First-principles data

With MACE-MPA-0 (machine-learned potential), we obtain for the W-Pt-Al compound W₂PtAl₃ in No. 166 a bulk modulus of 275 GPa.
Calculations on the K-Ba-Bi compound KBaBi in No. 216 with SOGGA yield a bulk modulus of 19 GPa.
With MACE-MPA-0 (machine-learned potential), we obtain for Cd₃Hg₃Se₂Te₄ in No. 8 a bulk modulus of 34 GPa.
Calculations on Mg2PdAl in P63/mmc with HISS yield a bulk modulus of 80 GPa.
With PET-OMat-S (machine-learned potential), we obtain for the Ca-Au-Al-Cd compound Ca₄Au₄AlCd in No. 47 a bulk modulus of 56 GPa.
Calculations on the osmium oxide OsO₄ in No. 121 with HSE06+D3 yield a bulk modulus of 8 GPa.
Calculations on the Sc-Pt-Ag-Al compound ScPtAgAl in No. 216 with DFT (PBEsol) yield a bulk modulus of 141 GPa.
With PET-OMAD-S (machine-learned potential), we obtain for the vanadium gallium germanide V₂GaGe in No. 194 a bulk modulus of 125 GPa.
In experiments on Cd2SiO4 (Fddd), the bulk modulus is 119.5 GPa (by diffraction, on a single crystal). Calculations on Cd₂SiO₄ in No. 139 (in the unit cell of Ca₂SiO₄) with DFT (PBEsol) yield a bulk modulus of 189 GPa.
Calculations on the Ir-Ni compound Ir₅Ni in No. 65 with DFT (PBEsol) yield a bulk modulus of 356 GPa.
Calculations on Au2Sn in Fm-3m with PET-OMat-S (machine-learned potential) yield a bulk modulus of 69 GPa.
With DFT-LDA, we obtain for the indium manganese gallium fluoride InMnGaF₆ in No. 149 a bulk modulus of 45 GPa.
With PET-OMat-S (machine-learned potential), we obtain for the chromium silver selenide Cr₆AgSe₈ in No. 148 a bulk modulus of 64 GPa.
With r2SCAN meta-GGA, we obtain for the hafnium silver silicide HfAgSi₂ in No. 129 (in the unit cell of HfCuSi₂) a bulk modulus of 192 GPa.
With HISS, we obtain for the hafnium titanium silicide HfTiSi in No. 129 a bulk modulus of 128 GPa.
Calculations on the magnesium titanium chloride MgTiCl₆ in No. 148 with r2SCAN meta-GGA yield a bulk modulus of 28 GPa.
Calculations on ScCr2AlO6 in R3 with HSEsol yield a bulk modulus of 243 GPa.
Calculations on the strontium niobium fluoride SrNbF₆ in No. 225 with DFT (PBEsol) yield a bulk modulus of 52 GPa.
Calculations on the cobalt platinum nickel nitride Co₂PtNiN in No. 123 (pressurized to 10 GPa) with DFT (PBEsol) yield a bulk modulus of 304 GPa.
With DFT (PBEsol), we obtain for the V-Ni compound VNi₇ in No. 187 a bulk modulus of 238 GPa.
Calculations on the strontium lead hydride Sr₃PbH₂ in No. 63 with SevenNet-l3i5 (machine-learned potential) (remark: doubtful: it relaxed to a cell whose proportions differ from the given one's by over 8%) yield a bulk modulus of 33 GPa.
With r2SCAN meta-GGA, we obtain for the rubidium zinc phosphide RbZnP in No. 187 a bulk modulus of 40 GPa.
With SevenNet-0 (machine-learned potential), we obtain for Zn₂Cd₆S₇Se in No. 156 a bulk modulus of 54 GPa.
Calculations on B2NP in Pmn21 with PET-OMAD-S (machine-learned potential) yield a bulk modulus of 220 GPa.